According to PET-OMAD-S (machine-learned potential), ordered Mg0.5Zn0.5O (R3m, no. 160) ((0001)-plane biaxial strain: +2.4%) has an energy relative to the unstrained structure of 9.939 meV per atom and a mean in-plane stress (negative in compression) of 5.529 GPa.
According to HSE06@PBE, AlGaBN3 (P3m1, no. 156) has a calculated Eg of 4.58 eV.
At the GGA-PBEsol level, Al3InNAs3 (Cm, no. 8) shows a crystallographic density Dx of 4.489 g/cm³, a mean distance to the closest neighbouring atom of 2.164 Å, a unit cell dimension a of 7.780 Å, a lattice parameter b of 7.720 Å, a c lattice constant of 6.560 Å and a cell angle beta (conventional cell) of 125.3 deg.
According to r²SCAN, ordered Sn0.5Ge0.5Te (C2/m, no. 12) ((100)-plane biaxial strain: +0.75%) has a distance from tin to the furthest atom in its first coordination sphere of 3.294 Å and a lattice strain perpendicular to the (100) planes of -0.609 %.
At the r²SCAN level, ordered Ga2S1.5Te1.5 (C2/m, no. 12) (lattice fixed to that of Sb4S3Te3) shows a DOS near EF (about ±0.2 eV) of 0.321 states/eV per atom.
At the GGA-PBE level, orthorhombic-I zirconium dioxide (lattice fixed to that of TiO2) shows a calculated minimum vertical band gap of 3.481 eV. Experiment gives unstrained ZrO2 (monoclinic, P21/c) a smallest direct gap of 5.3 eV (electron energy loss spectroscopy).
At the MACE-MPA-0 (machine-learned potential) level, Cs2NaCuO2 (cesium sodium copper oxide) (C2/m, no. 12) shows an average volume per atom of 30.9 Å³ per atom.
At the GGA-PBE level, CrFeAl2Ge2 (chromium iron aluminum germanide) (P-4m2, no. 115) ((100)-plane biaxial strain: +3%) shows a magnetization M of 0.51 μ_B/atom.
At the HSE06 level, In6PAs5 (Cm, no. 8) shows a calculated Eg of 0.51 eV.
According to PBE+D3(BJ), In3SbTe6 (R3m) has an average volume per atom of 30.4 Å³ per atom.
According to LDA, intermetallic Ni2AuIn3 (Cccm, no. 66) (P = 2.5 GPa) has a calculated Eg of 0.00 eV.
According to GGA-PBE, sinoite (disilicon dinitride oxide) (uniaxial strain ∥ [010]: -2.4%) has a static εr of 6.2. Measurements on unstrained Si2N2O (Cmc21) find a static permittivity of 6.17 (dielectric measurement at 1 MHz).
At the PBE+D3(BJ) level, Ga2In2SSe3 (P3m1, no. 156) ((0001)-plane biaxial strain: -1.2%) shows a lattice strain perpendicular to the (0001) planes of 0.728 %.
According to PBE+D3(BJ), W2Mo2S7Se (Cm) (+1% uniaxial strain along [001], other dimensions held) has an energy relative to the unstrained structure of 1.104 meV per atom and a uniaxial stress (tension positive) of 2.259 GPa.
According to GW (G₀W₀@PBE), ε-FeSi (P213) (remark: doubtful: the step to a band edge, which was taken from another method's bands, may not hold here) has a calculated Eg of 0.16 eV. Measurements on it find a band gap of 0.05 eV (B20 (ε)).
According to LDA, MoW3S4Se4 (P-6m2, no. 187) has a calculated minimum vertical band gap of 0.710 eV.
At the LDA level, Zn3CdSe2Te2 (Pm, no. 6) (remark: doubtful) shows a reciprocal of the direction-averaged inverse hole effective mass of 0.469 mₑ.
At the r²SCAN+D3(BJ)-ATM+SOC level, intermetallic RuAl2 (Fddd, no. 70) (remark: doubtful: it includes the strain energy of another functional's geometry) shows a ΔHf of -0.77 eV per atom.
According to PET-OMat-S (machine-learned potential), BaSrW2O8 (barium strontium tungsten oxide) (I-4, no. 82) has a single-crystal elastic constant C44 of 24.43 GPa, a polycrystalline Poisson's ratio ν (Hill average) of 0.309, a vL (polycrystal) of 3.878 km/s, a polycrystalline shear wave velocity of 2.037 km/s and a ΘD (elastic) of 266.3 K.
At the LDA level, Sb2GaP2As (Cm, no. 8) (remark: doubtful: it includes the strain energy of another functional's geometry) shows a ΔHf of 0.12 eV per atom.
According to optB88-vdW, Pt7Si4 (Imm2) (at 2 GPa) has a DOS near EF (about ±0.4 eV) of 0.342 states/eV per atom.
According to GGA-PBE, AgLaO2 (silver lanthanum oxide) (I4_1/amd, no. 141) (lattice fixed to that of AgNdO2) has a calculated minimum vertical band gap of 1.429 eV.
At the GGA-PBE level, anatase TiO2 (I41/amd) (-1.2% biaxial strain in the (001) plane) shows a lattice strain perpendicular to the (001) planes of 1.867 %.
According to GGA-PBE, rhombohedral LaOF (R-3m) has an average volume per atom of 16.4 Å³ per atom. As measured, it has a volume of 15.96 Å³/atom (diffraction).
According to r²SCAN, TiNbO4 (titanium niobium oxide) (I-4m2, no. 119) (uniaxial strain ∥ [110]: +1.6%) has an average lateral strain of -0.700 %.
At the PET-OMat-S (machine-learned potential) level, MgCuO2 (magnesium copper oxide) (P-6m2, no. 187) ((0001)-plane biaxial strain: +1%) shows an average volume per atom of 11.3 Å³ per atom.
According to GGA-PBE, ordered Sn0.2Si0.8C (R3m, no. 160) has a ΔHf of 0.05 eV per atom.
According to GGA-PBEsol, Nb2TaAsO10 (Pm, no. 6) has a ΔHf of -2.26 eV per atom.
At the GGA-PBE level, intermetallic Fe3Co2Pd (P4/mmm, no. 123) (lattice fixed to that of Fe3Co2Ni) shows a DOS near EF (about ±0.2 eV) of 0.986 states/eV per atom, a spin polarisation near the Fermi level of -70.33 % and a max. atomic spin moment ms of 2.799 μB.
At the r²SCAN+D3(BJ) level, Hf2ZrTiSe8 (hafnium zirconium titanium selenide) (P-3m1, no. 164) ((0001)-plane biaxial strain: +1.2%) shows an average volume per atom of 24.8 Å³ per atom.
According to ADP (force field), hexagonal close-packed zirconium ((0001) biaxial strain, ε∥ = -3.6%, ε⊥ = 0) (remark: without LO-TO splitting) has a highest optical phonon frequency at Γ of 192 1/cm.
According to GFN1-xTB (tight binding), Ga2AlAs3 (gallium aluminum arsenide) (Cc, no. 9) has an incompressibility of 59 GPa.